Simulation summary

RuIr₃ (space group Cmmm) / r2SCAN+SOC / volume: 14.0 Å³/atom
CsTlGeCl₅Br (space group Imm2) / rev-vdW-DF2 / formation energy: -1.32 eV/atom
CaYPt2 (space group P4/mmm), -0.75% uniaxial strain along [001] / PET-OMat-S (machine-learned potential) (remark: without LO-TO splitting) / highest zone-center phonon frequency: 226 cm-1
tungsten digermanide (space group P6₂22) / GGA-PBEsol (remark: without LO-TO splitting) / highest zone-center phonon frequency: 252 cm-1
Hf₅Pt₃ (space group P-4m2), +3% strain along [001], no Poisson relaxation / MS2 / density of states within about 0.2 eV of the Fermi level: 0.742 states/eV per atom
Hf₂Sn₃S₁₀ (space group P-3m1), +5.4% [11-20]/[0001] shear strain / HSE06+D3(BJ) / calculated band gap: 1.89 eV
LuInC₃N₆ (space group R3) / r²SCAN / hole mass (harmonic mean over directions): 1.474 m_e / highest zone-centre vibration of the computed cell: 2099 cm⁻¹ / energy of mixing from Lu2C3N6 and In2C3N6 in the R32 structure: 0.373 meV/atom
PSeCl (space group P3m1) / rVV10 / volume: 22.7 Å³/atom
B19 TiPt / vdW-DF3-opt1 / volume: 15.2 Å³/atom; vs expt.: TiPt (Pm-3m): volume = 16.26 Å³/atom (diffraction)
W₅Mo₄ (space group I4/mmm), under 10 GPa / r²SCAN / density of states within about 0.2 eV of the Fermi level: 0.451 states/eV per atom
ScTiMn₄ (space group F-43m) / r2SCAN+rVV10 (remark: doubtful) / volume: 16.4 Å³/atom
Ta2Mo3Ni (space group R-3m) / rSCAN / calculated band gap: 0.00 eV
Pb₇STe₆ (space group R-3m) / GGA-PBEsol / elastic Debye temperature: 189.2 K
strontium tin oxide (space group C2/m) / vdW-DF / calculated band gap: 1.74 eV; vs expt.: SrSnO3 (Pnma): band gap = 3.88 eV (powder, optical absorption edge)
SnPbGeSi (space group I2₁2₁2₁) / PET-OMAD-S (machine-learned potential) / volume: 28.7 Å³/atom
Zr2Ti2GeSi (space group P4mm), +1% biaxial strain in the (001) plane / AM05 / volume: 17.7 Å³/atom
CuAg₂Al (space group I4/mmm) / HSE (remark: doubtful: it relaxed to a cell whose proportions differ from the given one's by over 8%) / elastic constant C13: 103.5 GPa / elastic constant C33: 106.1 GPa / elastic constant C44: 68.14 GPa / Poisson's ratio (Hill average): 0.384 / longitudinal speed of sound in a polycrystal: 4.145 km/s / transverse speed of sound in a polycrystal: 1.802 km/s
In₂BiSbSe₄ (space group P2/m) / HISS / calculated band gap: 0.00 eV
WRh₂Al₃ (space group P4/mmm) / PET-MAD-S 1.6 (machine-learned potential) / volume: 13.9 Å³/atom
TiW2Pt (space group Ama2) / GGA-PBEsol (remark: doubtful) / phonon-limited resistivity at 300 K: 135.7 μΩ cm
CaPb3Ga4O10 (space group P1) / GGA-PBEsol (remark: without LO-TO splitting) / highest zone-center phonon frequency: 739 cm-1
ZrV₂ (space group I4/mmm) / r2SCAN+SOC / density of states within about 0.2 eV of the Fermi level: 1.176 states/eV per atom / mean Fermi velocity: 2.688 10⁵ m/s
In₂Ga₂AlSb₅ (space group I-4m2) / HISS / calculated band gap: 1.17 eV
ZnTlAs3O6 (space group R3) / HSE03 / mean electron effective mass: 0.74 m_e
Ti₃V₂WRh₃Ga₃ (space group Imm2) / PBEsol+DMFT / largest lasting moment of a d shell in the paramagnet: 2.688 μB / largest instantaneous moment of a d shell: 3.016 μB
Li₃Te (space group Pm-3m) / HSE / calculated band gap: 0.00 eV
NbPt (space group P4/mmm) / GGA-PBEsol / elastic constant C13: 186.5 GPa / elastic constant C33: 435.7 GPa / elastic constant C44: 168.8 GPa / Poisson's ratio (Hill average): 0.286 / longitudinal speed of sound in a polycrystal: 5.326 km/s / transverse speed of sound in a polycrystal: 2.915 km/s
Fr₂MnI₂Cl₄ (space group I4/mmm) / GGA-PBEsol / net magnetic moment: 0.33 μB/atom
Zr5Al (space group Cmmm) / GGA-PBEsol / bulk modulus: 102 GPa
Ba₂AgN (space group R3m) / HSE / calculated smallest direct gap: 1.102 eV
CsK₄CuO₂Se (space group P4/mmm), ε_[001] = -0.75%, uniaxial / mBEEF / calculated band gap: 1.64 eV
In₃GaSe₂S₂ (space group R3m), ε_[11-20] = +3%, uniaxial / r2SCAN+D3(BJ) / volume: 27.0 Å³/atom